First-principles data

compound, space group, case, observed, functional, atomic volume [A^3/atom]
Ir9Fe2Cr, P-3m1, -, -, TM, 13.6
CuAlS2 (copper aluminum disulfide), P63/mmc, -1.2% axial strain in the [11-20] direction, unstrained CuAlS2 (I-42d): volume = 18.57 Å³/atom (diffraction), vdW-DF-C09, 18.4
BeLi2SiTe4, I-4, -, -, r2SCAN, 27.6
SrV2O6 (strontium metavanadate), C2/m, -, SrV2O6 (Pnma): volume = 12.49 Å³/atom (diffraction), PBEsol, 12.9